We ran PW91 on NiCoMn2 (space group #47) (remark: not the ground state; doubtful: it includes the strain energy of another functional's geometry) and found that its ΔEf is 0.07 eV atom⁻¹.
We ran PBEsol on FeRuBi2O6 (space group #146) and found that its D(E) averaged from about 0.2 eV below to about 0.2 eV above EF is 0.675 states/eV per atom, its spin polarization near the Fermi level is 21.64 % and its maximum site-projected spin moment is 3.599 μ_B.
When Fe5Co2Ni3 (space group P4/mmm) (+2.25% shear strain between [001] and [110]) is calculated with EAM (force field), the elastic strain energy is 1.748 meV per atom and the shear stress τ is 2.201 GPa.
We ran PBEsol on Ru2B3 (space group #194) (ε_biax = -0.5% in the (0001) plane) and found that its calculated energy gap is 0.00 eV.
When GaAl3Sb2As2 (space group #42) (+1.6% biaxial strain parallel to (001), zero out-of-plane strain) is calculated with PBE, the calculated Eg^dir is 0.400 eV.
When Mg2CdZnO4 (space group P4/mmm) (at 6 GPa) is calculated with PBE, the volume is 10.8 Å³ per atom.
When MnTe (space group #166) is calculated with PBEsol, the volumetric mass density is 6.679 g cm⁻³, the mean distance to the closest neighbouring atom is 2.831 Å, the a-axis length is 3.987 Å, the lattice parameter c is 9.891 Å and the mean distance between the tellurium site and the 6 closest atoms is 2.831 Å. Experimentally, MnTe (hexagonal, P63/mmc) has a density of 6 g/cm³ (298 K).
We ran PET-OMat-S (machine-learned potential) on tetragonal BaFe2As2 (space group I4/mmm) (+0.8% uniaxial strain along [001]) and found that its volume is 20.2 Å³ per atom. As measured, unstrained BaFe2As2 (I4/mmm) has a volume of 20.43 Å³/atom (293 K, diffraction).
We ran LDA on WAs (space group I41md) (remark: without LO-TO splitting) and found that its maximum zone-center phonon frequency (no LO-TO splitting) is 284 cm-1.
When Al2YScO6 (space group #164) (ε_biax = -3% in the (0001) plane) is calculated with PBEsol, the calculated energy gap is 3.95 eV.
We ran PBE on ZrNb2N3 (space group P-3m1) (on the lattice of TaNb2N3) and found that its D(E) averaged from about 0.2 eV below to about 0.2 eV above EF is 0.428 states/eV per atom.
When Pb2TiVS6 (space group Pmm2) is calculated with LDA, the net magnetic moment μ is 0.09 Bohr magnetons per atom.